Calculated properties

With LDA, we obtain for CsSnGaF6 [P1, #1] (uniaxial [001] strain of -3.6%, laterally clamped) an energy relative to the unstrained cell of 1.507 meV/atom and a uniaxial stress, positive in tension of -0.821 GPa.
Calculations on stannite-type copper cadmium tin selenide (uniaxially strained by +1.5% along [001]) with r²SCAN+D3(BJ)+SOC yield a volume of 24.2 Å³/atom. When unstrained Cu2CdSnSe4 (I-42m) is measured, the volume is 24.26 Å³/atom (diffraction).
With LDA, we obtain for MoPt3 [I4/mmm, #139] a formation energy of -0.31 eV/atom.
With N12, we obtain for K2SiCl6 [Fm-3m] (remark: doubtful) a hole mass (harmonic mean over directions) of 1.698 m_e.
Calculations on Co3Ge [Pm-3m] with SevenNet-0 (machine-learned potential) (remark: without LO-TO splitting) yield a highest zone-center phonon frequency of 231 cm-1.
With PBEsol, we obtain for Ti3TaNb2W3Al3 [Imm2, #44] (+2% equibiaxial strain in (001)) (remark: without LO-TO splitting) a highest zone-center phonon frequency of 335 cm-1.
With PBEsol, we obtain for Mg3NbIr4 [P4/mmm] a lowest optical phonon at the zone centre (negative if imaginary) of 100.8 cm⁻¹, a resistivity from phonons at 300 K (in the basal plane) of 6.315 μΩ cm, a resistivity from phonons at 300 K (along c) of 3.759 μΩ cm, an electron-phonon coupling constant λ of 0.132 and an electrons' mean free path at 300 K of 32.19 nm.
Calculations on Pd2SiGe2 [Cm, #8] with HSE06 yield a computed band gap of 0.00 eV.
Calculations on La2Cu2I [P-6m2] (on the lattice of La2Ni2I) with HISS yield a density of states within about 0.2 eV of the Fermi level of 0.601 states/eV per atom.
Calculations on MgTiPtPd [F-43m, #216] with HSE06 yield an elastic constant C44 of 75.36 GPa and a Poisson's ratio (Hill average) of 0.395.
Calculations on MgCdZnTe3 [R3m, #160] with r²SCAN+rVV10 yield a mean electron effective mass of 0.14 m_e.
With PBEsol, we obtain for Zr5Li [P4/mmm, #123] a volume of 21.5 Å³/atom.
Calculations on CsLiZnF6 [P312] with PET-OMat-S (machine-learned potential) yield a lowest optical phonon at the zone centre (negative if imaginary) of 48.13 cm⁻¹.
Calculations on Cd5SnS5Te [P3m1, #156] with r2SCAN yield a shear modulus (Hill average) of 12.72 GPa, a Young's modulus (Hill average) of 36.00 GPa, an elastic constant C11 of 96.49 GPa, an elastic constant C12 of 60.38 GPa and an elastic constant C13 of 47.90 GPa.
With PBEsol+SOC, we obtain for K2Na2SeTe [P4mm, #99] a formation energy of -1.02 eV/atom.
Calculations on ScAl2N3 [Imm2, #44] with PET-OMat-S (machine-learned potential) yield a volume of 11.9 Å³/atom.
With PET-OMAD-S (machine-learned potential), we obtain for Sc3AlAsS3 [Immm, #71] a transverse speed of sound in a polycrystal of 3.279 km/s and an elastic Debye temperature of 417.3 K.
With SevenNet-l3i5 (machine-learned potential), we obtain for La4CS2 [Cmmm, #65] (remark: without LO-TO splitting) a highest zone-center phonon frequency of 274 cm-1.
Calculations on Mg3Te2S [Cc, #9] (+1.5% (001) biaxial strain, out-of-plane dimension fixed) with PET-MAD-S 1.6 (machine-learned potential) yield an energy relative to the unstrained cell of 4.004 meV/atom and a mean in-plane stress, positive in tension of 1.410 GPa.
Calculations on Pd4Ni [I4/mmm] (-2% uniaxial strain along [110]) with PBEsol yield a density of states within about 0.2 eV of the Fermi level of 1.620 states/eV per atom, a spin polarisation near the Fermi level of -43.25 %, a largest spin moment on one atom of 0.918 μB, an energy relative to the unstrained cell of 2.239 meV/atom and a uniaxial stress, positive in tension of -2.507 GPa.
Calculations on LaCuC2 [Amm2] with PBEsol yield a formation energy of -0.02 eV/atom.
Calculations on PtNi2Ge3 [P4/mmm, #123] with PET-OMat-S (machine-learned potential) yield a lowest optical phonon at the zone centre (negative if imaginary) of 35.29 cm⁻¹.
With LDA, we obtain for Sc4InSnC2 [P-6m2] (remark: doubtful: it includes the strain energy of another functional's geometry) a formation energy of -0.67 eV/atom.
Calculations on BiAlSb2S6 [R3m, #160] with LDA yield a formation energy of -0.52 eV/atom.